{"compound": "K2BeSi4", "space_group": "F-43m", "method": "HSE06", "calculated lowest direct bandgap [eV]": 2.23}
{"compound": "Ba9La2Ti12O36", "space_group": "P3m1", "method": "r²SCAN", "bulk modulus B0 [GPa]": 122}
{"compound": "HoCo3B2", "space_group": "P6/mmm", "method": "r²SCAN", "remark": "4f moments left out", "site magnetic moment (max.) [Bohr magnetons]": 0.59, "magnetization [T]": 0.00, "Fermi-level spin polarization magnitude [%]": 0.00, "energy of the lowest non-ferromagnetic order relative to the ferromagnetic state [meV per magnetic atom]": -15, "expt.": "saturation moment per atom 1.627 μB (magnetization at 4.2 K up to 7 T); HoCo3B2 (phase not stated): ordered moment 5.08 μB (for Ho, 4.5 K, neutron diffraction)"}
{"compound": "Fe5O6", "space_group": "P-1", "method": "r²SCAN+U", "calculated Kane energy at the minimum direct band gap [eV]": 0.01, "calculated absorption onset relative to the band gap [eV]": 0.15, "optical birefringence at 589 nm": 0.102, "real part of the complex refractive index at 589 nm": 2.64}
{"compound": "Cs2CdGeTe4", "space_group": "C2", "system": "(20-1) surface", "method": "r²SCAN+rVV10", "ionization potential (IP) [eV]": 4.59}
{"compound": "Sr2Mg4InGa3N8", "space_group": "P2/m", "method": "HSE06", "calculated VBM–CBM gap [eV]": 2.48}
{"compound": "NbTe3", "space_group": "Cmcm", "method": "r²SCAN+rVV10", "mass per unit volume [g/cm^3]": 7.37, "energy relative to competing phases [meV/atom]": 17, "cohesive energy [eV/atom]": 4.00, "total DOS at the Fermi energy [per eV per atom]": 0.41}
{"compound": "Be2SiO4", "space_group": "I-42d", "system": "temperature: 300, mass of: Be, mass: 24.3", "method": "Boltzmann equation in r²SCAN, with Be's mass set to 24.3", "wave-like tunneling fraction of the lattice thermal conductivity at 300 K from the Boltzmann transport equation in r2SCAN with the mass of one element altered [%]": 1.46, "four-phonon contribution to the total scattering rate of heat-carrying phonons at 300 K with one element's mass modified (BTE, r2SCAN) [%]": 2.1, "κ-weighted median phonon MFP at 300 K with mass substitution on one element (Boltzmann transport, r2SCAN meta-GGA) [nm]": 98.5, "r2SCAN phonon thermal conductivity in the a direction at 300 K from Boltzmann transport theory with one element's mass artificially altered [W/m·K]": 54.86, "r2SCAN lattice thermal conductivity κ_lat in the b direction at 300 K from the Boltzmann transport equation with one element's mass altered [W/m·K]": 54.86, "c-axis lattice thermal conductivity at 300 K from the Boltzmann transport equation in r2SCAN with the atomic mass of one element altered [W/m·K]": 52.17}
{"compound": "BiSbS4", "space_group": "C2/m", "method": "HSE06", "calculated lowest direct bandgap [eV]": 1.77}
{"compound": "(100) Y2AgBiAl2Ti2O12 surface", "space_group": "P1", "method": "r²SCAN", "surface formation energy [J/m2]": 1.02}
{"compound": "Pr2NiSn4", "space_group": "Pnma", "method": "r²SCAN", "formation energy from the elements [eV/atom]": -0.69}
{"compound": "BiCuO2", "space_group": "P2_1/m", "method": "HSE06", "calculated VBM–CBM gap [eV]": 1.83}
{"compound": "infinite-layer CaCuO2", "system": "temperature: 300", "method": "Boltzmann equation in r²SCAN+U", "average frequency-normalised phonon broadening at 300 K from r2SCAN+U Boltzmann transport calculations [%]": 3.11, "κC/(κP + κC) at T = 300 K (r2SCAN+U phonon BTE) [%]": 4.05}
{"compound": "wolframite-type ScTaO4", "method": "r²SCAN", "volume per atom [Å3/atom]": 11.6}
{"compound": "(112) Sc2NbB5 surface", "space_group": "Pmma", "method": "r²SCAN", "surface formation energy [J/m2]": 2.76}
{"compound": "Ba2PbInO6", "space_group": "Fm-3m", "method": "r²SCAN+rVV10", "remark": "the magnetic order is undecided", "net magnetization [μB/atom]": 0.10}